Computed values

[r2SCAN+rVV10] orthorhombic CaSiP2 (Fdd2): net moment = 0.0 μB/atom
[HSE06] RbBaBr3 (Pnma): computed least direct gap = 5.64 eV
[r²SCAN] LiMg2AlGe2 (P-4m2): bulk modulus = 57 GPa
[r2SCAN+rVV10] monoclinic Mg(ClO3)2·2H2O (P21/c): net moment = 0.0 μB/atom
[r²SCAN] orthorhombic RbLiHfF6 (Cmcm): net moment = 0.0 μB/atom
[r2SCAN+rVV10] trigonal CoS (P-3m1): density = 4.56 g/cm³, cohesive energy = 4.38 eV/atom, states at Fermi level = 0.546 per eV per atom; vs measured: CoS (P63/mmc): density = 5.45 g/cm³ (sulfur-rich CoS1+x, x = 0.04-0.13), cohesive energy = 805 kJ/mol (heats of formation)
[r²SCAN] monoclinic K4V2O7 (C2/m): computed least direct gap = 3.91 eV
[r²SCAN] cubic ScNbCo2 (Fm-3m): computed band gap = 0.0 eV
[vdW-DF-cx] trigonal PdO2 (P-3m1): energy of formation = -0.4 eV/atom
[PBE] orthorhombic LiBOF2 (Pna21): net moment = 0.0 μB/atom
[r²SCAN] monoclinic IrAu4Zn5 (P2/m): shear modulus = 22 GPa, Young's modulus = 64 GPa
[r2SCAN+rVV10] PbTiBr6 (R-3): volume = 32 Å³/atom
[r2SCAN+rVV10] Mn(NH2)2 (Ibam): net moment = 0.0 μB/atom
[r²SCAN] triclinic AgTaCl7 (P-1): largest atomic moment = 0.38 μB, magnetisation = 0.00 T, lead of parallel spins over the best other order = -1 meV per magnetic atom
[r²SCAN] CaGa2 (Imma): bulk modulus = 56 GPa
[PBE] Ta3Os (Fm-3m): density = 17.96 g/cm³, energy above competing phases = 63 meV/atom, cohesive energy = 8.47 eV/atom, states at Fermi level = 0.44 per eV per atom
[HSE06] OsGa3 (P42/mnm): computed band gap = 1.1 eV
[r²SCAN] rhombohedral NaLi2AlF6 (R3): energy of formation = -3.4 eV/atom
[HSE06] rhombohedral Ba3LaTa3O12 (R3m): computed least direct gap = 4.77 eV
[r2SCAN+D4] hexagonal Bi3SeS2I3 (P63cm): density = 6.22 g/cm³, energy above competing phases = 31 meV/atom
[r²SCAN] monoclinic Bi2O(SO4)Cl2 (C2/c): density = 5.69 g/cm³, energy above competing phases = 68 meV/atom, cohesive energy = 3.77 eV/atom
[HSE06] orthorhombic Rb2MnTe2 (Ibam): computed band gap = 3.0 eV
[PBE] rhombohedral Zr3O (R-3c): volume = 18 Å³/atom; vs measured: volume = 17.83 Å³/atom (diffraction)
[r2SCAN+rVV10] tetragonal AgHg2InTe4 (I-42m): shear modulus = 13 GPa, Young's modulus = 36 GPa
[r2SCAN+rVV10] orthorhombic BaHg2ZnSe4 (I222): energy of formation = -0.9 eV/atom
[r²SCAN] MgTiNi2H6 (Amm2) (remark: the magnetic order is undecided): net moment = 0.1 μB/atom
[PBE] cubic NdO2 (Pa-3): volume = 16 Å³/atom
[r2SCAN+D4] triclinic BiXeF7 (P1): energy of formation = -1.5 eV/atom
[r²SCAN] hexagonal Ca2CoNi3 (P63/mmc): volume = 16 Å³/atom
[r2SCAN+D4] orthorhombic LuAgSe2 (P212121): volume = 24 Å³/atom
[r²SCAN] tetragonal PbSe2F10 (P-4m2): density = 4.48 g/cm³, energy above competing phases = 49 meV/atom, cohesive energy = 3.22 eV/atom
[r²SCAN] orthorhombic EuAu6Si3 (Cmmm): energy of formation = -0.3 eV/atom